At the DFT-PBEsol level, GaAl₂N₃ (I4̄m2, No. 119) (at 3 GPa) shows an atomic volume of 11 Å³/atom.

According to r2SCAN+D3(BJ), KSnSe₂S (P1̄, No. 2) has an atomic volume of 30 Å³/atom.

According to DFT (r2SCAN), Cu₂SnS₃ (Imm2, No. 44) has an atomic volume of 20 Å³/atom. Experimentally, Cu2SnS3 (Cc) has a volume of 20.06 Å³/atom (293 K, diffraction).

At the vdW-DF2 level, K₂Li₂ZrSe₄ (C222, No. 21) shows an atomic volume of 30 Å³/atom.

According to DFT (LDA), TaMoN (P4/nmm, No. 129) has an atomic volume of 12 Å³/atom. Experiment gives it a volume of 12.34 Å³/atom (diffraction).

At the hybrid DFT (HSE06) level, Ti₄CoAg (P4/mmm, No. 123) shows an atomic volume of 16 Å³/atom.

At the SevenNet-l3i5 (machine-learned potential) level, BaPbCdO₂Br₂ (Cm, No. 8) shows an atomic volume of 26 Å³/atom.

According to DFT (r2SCAN), Na₂InYIBr₅ (P1, No. 1) has an atomic volume of 35 Å³/atom.

According to HISS, Sr₂Mn₂OSe₂F₂ (I4/mmm, No. 139) has an atomic volume of 18 Å³/atom.

At the DFT (LDA) level, LaCo₂B₂ (I4/mmm, No. 139) shows an atomic volume of 13 Å³/atom.

At the DFT (r2SCAN) level, CaZrCl₆ (Fm3̄m, No. 225) shows an atomic volume of 35 Å³/atom.

According to AM05, CaBeSbH (P3m1, No. 156) has an atomic volume of 17 Å³/atom.

At the MACE-MPA-0 (machine-learned potential) level, La₄Hf₃ZrGe₄ (C2/m, No. 12) shows an atomic volume of 25 Å³/atom.

At the r2SCAN+rVV10 level, SnPbS₄ (P2₁/c, No. 14) shows an atomic volume of 26 Å³/atom.

At the WC level, Ba4Sr6PdPt (C2/m) shows an atomic volume of 44 Å³/atom.

According to DFT-PBEsol, InBSb₂ (P4̄m2, No. 115) (-2% uniaxial strain along [100]) has an atomic volume of 25 Å³/atom.